r2SCAN meta-GGA predicts that LiLa2AgO2Se2 in P-4m2, tetragonal has a volume of 19.5 Å³/atom.

Experiment gives Hg (R-3m) a volume of 23.35 Å³/atom (diffraction). DFT-LDA gives alpha-elemental mercury a volume of 24.2 Å³/atom.

r2SCAN meta-GGA gives Fe6InGe in P4/mmm, tetragonal a density of states within about 0.2 eV of the Fermi level of 0.432 states/eV per atom, a spin polarisation near the Fermi level of 1.62 % and a largest spin moment on one atom of 2.643 μB.

HSE06+D3 predicts that C2H6Cl5SeTa in Cmc2_1, orthorhombic (at 1 GPa) has a longest distance from H to its first shell of neighbours of 1.087 Å and a change in volume of -9.010 %.

DFT (PBEsol) gives Pd2In3 in P-3m1, trigonal (-2.4% biaxial strain in the (0001) plane) a density of states within about 0.2 eV of the Fermi level of 0.269 states/eV per atom and a mean in-plane stress, positive in tension of -5.274 GPa.

SOGGA predicts that a two-dimensional crystal of GeSeTe (+0.5% biaxial strain in its plane) (remark: without LO-TO splitting) has a highest zone-center phonon frequency of 250 cm-1.

vdW-DF-cx gives LaYAl2O6 in Imm2 (at 12 GPa) (remark: doubtful) a hole mass (harmonic mean over directions) of 1.033 m_e.

SCAN predicts that AlGaNAs in Pmm2, orthorhombic (remark: doubtful: it includes the strain energy of another functional's geometry) has a formation energy of -0.45 eV/atom.

DFT (PBEsol) gives ordered Hf0.25Zr0.5Ti0.25N in C2, monoclinic a lattice constant a of 6.321 Å, a lattice constant b of 12.63 Å, a lattice constant c of 5.472 Å, a density of 8.656 g/cm³, a mean distance to the nearest neighbour of 2.199 Å and a β of the conventional cell of 125.2 °.

PBEsol+D3(BJ) gives C3H2F6O4S2 in P21 (at 2 GPa) (remark: doubtful) a mean electron effective mass of 4.63 m_e.

SevenNet-0 (machine-learned potential) gives ZrC12 in Fm-3m, cubic a lowest optical phonon at the zone centre (negative if imaginary) of -318.1 cm⁻¹.

r2SCAN+SOC predicts that Ti5Se4 in I4/m, tetragonal (at 5 GPa) has a calculated band gap of 0.00 eV.